DFT results

crystal	symmetry	system	method	remark	highest phonon wavenumber at q = 0 (without LO–TO splitting) [cm-1]	experiment
NiAs-type chromium antimonide	P6_3/mmc	external pressure of 10 GPa	GGA-PBEsol	without LO-TO splitting	305	-
Li2LuInO4	I-4m2	-	r²SCAN	without LO-TO splitting	540	-
Ga4AlAs5	I-4m2	-	GGA-PBE	without LO-TO splitting	367	-
ordered Sn0.5Ge0.25Si0.25O2	C2/m	-	SevenNet-0 (machine-learned potential)	without LO-TO splitting	789	-
CdZnSeTe	Pmm2	-	Stillinger-Weber (force field)	without LO-TO splitting	301	-
Pt3Cu	Pmmm	external pressure of 10 GPa	MEAM (force field)	without LO-TO splitting	208	-
Ru5Co3Al8	Pmmm	-	PET-OMat-S (machine-learned potential)	without LO-TO splitting	365	-
BaInBO3F2	P-62c	-	GGA-PBEsol	without LO-TO splitting	1264	-
ordered Mg0.5Zn0.5Se0.5Te0.5	Pmm2	(001) plane strained biaxially by +1.5%	GGA-PBEsol	without LO-TO splitting	276	-
TlSrHg2	Fm-3m	-	PET-OMAD-S (machine-learned potential)	without LO-TO splitting	111	-
indium monotelluride	P-6m2	-	DFT-LDA	without LO-TO splitting	209	-
D022 Pd3Ta	-	-	GGA-PBEsol	without LO-TO splitting	218	-
Zr2I3Br3	Pm	-	PET-OMat-S+D3(BJ) (machine-learned potential)	without LO-TO splitting	239	-
TiSnS4	P-3m1	+2.4% biaxial strain in the (0001) plane	PET-MAD-S 1.6+D3(BJ) (machine-learned potential)	without LO-TO splitting	368	-
GaB2P3	I-4m2	-	PET-OMAD-S (machine-learned potential)	without LO-TO splitting	721	-
InAlN2	P3m1	-1% uniaxial strain along [0001]	GGA-PBEsol	without LO-TO splitting	715	-
MnNiAl4	I4/mmm	-	SevenNet-0 (machine-learned potential)	without LO-TO splitting	332	-
Ca2TlTaO6	P4/mmm	-	GGA-PBE	without LO-TO splitting	787	-
L10 NiFe	P4/mmm	+1.5% uniaxial strain along [001]	CHGNet 0.3.0 (machine-learned potential)	without LO-TO splitting	165	-
KCdCO3F	P-6m2	-	GGA-PBE	without LO-TO splitting	1415	highest zone-centre phonon = 1432 cm⁻¹ (powder, FTIR absorption in KBr)
VAlCSi	R3m	-	PET-OMat-S (machine-learned potential)	without LO-TO splitting	657	-
boron nitride	F-43m	uniaxially strained by +2.4% along [110]	r²SCAN	without LO-TO splitting	1051	unstrained BN (zinc blende, F-43m): highest zone-centre phonon = 1055 cm⁻¹ (UV Raman)
NaBiZr2O6	Pmm2	-	SevenNet-l3i5 (machine-learned potential)	without LO-TO splitting	734	-
CaMgCl4	C2/m	-	PBE+D3(BJ)	without LO-TO splitting	314	-
BaCaSn2O6	Pmm2	-	rigid-ion Morse (force field)	without LO-TO splitting	799	-
niobium diselenide	-	atomically thin sheet, in-plane strain: -2.4%, biaxial	GFN1-xTB (tight binding)	without LO-TO splitting	284	-
ferroelectric lithium tantalate	R3c	(0001) plane strained biaxially by +1.5%	GGA-PBEsol	without LO-TO splitting	901	-
niobium disulfide	P-3m1	-	PBE+D3(BJ)	without LO-TO splitting	405	NbS2 (3-layer polytype, R3m): highest zone-centre phonon = 450 cm⁻¹ (Raman spectroscopy)
K2Sb2Al2O7	P-3m1	-	r²SCAN+D3(BJ)-ATM	without LO-TO splitting	1012	-
CdCuS2	R3m	-	PET-OMat-S (machine-learned potential)	without LO-TO splitting	297	-
SnCdSi2O6	C2/c	-	GGA-PBEsol	without LO-TO splitting	993	-
Sb2STe2	R3m	+1% biaxial (0001) strain at constant perpendicular cell length	DFT-LDA	without LO-TO splitting	203	-